| Formula | Symmetry | System | Theory | V/N [Å3/atom] | lab value |
|---|---|---|---|---|---|
| Al3 Ga1 Sc2 | R3̄m, #166 | - | r²SCAN | 17.7 | - |
| Rh3 Ti1 | Pm3̄m, #221 | - | HSE | 13.7 | volume 13.96 Å³/atom (diffraction) |
| Cd1 Hg2 S5 Se1 Zn3 | Cm, #8 | biaxially strained by +2.4% in the (001) plane | LDA | 22.5 | - |
| Al1 Cu2 Rh1 | P4mm, #99 | - | GGA-PBEsol | 12.4 | - |
| Ag1 Cd2 In1 S4 | I4̄2m, #121 | under 1.5 GPa pressure | SevenNet-l3i5+D3(BJ) (machine-learned potential) | 24.1 | - |
| B3 P1 Sb2 | P3m1, #156 | - | HSE | 15.7 | - |
| Hf2 N2 Nb1 | R3̄m, #166 | - | r²SCAN | 13.5 | - |
| Ta3ZrC4 | Pmmm | - | PET-MAD-S 1.6 (machine-learned potential) | 11.6 | - |
| Mo3 N4 V1 | P6̄m2, #187 | - | GGA-PBEsol | 9.4 | - |
| Br1 Cs2 F5 K1 Mo1 | I4mm, #107 | - | GGA-PBEsol | 23.3 | - |
| Ag1 F6 Ga1 Sn1 | P312, #149 | biaxially strained by -2% in the (112̄0) plane | r²SCAN | 15.1 | - |
| F6 Li1 V1 | Fm3̄m, #225 | - | r2SCAN+SOC | 13.5 | - |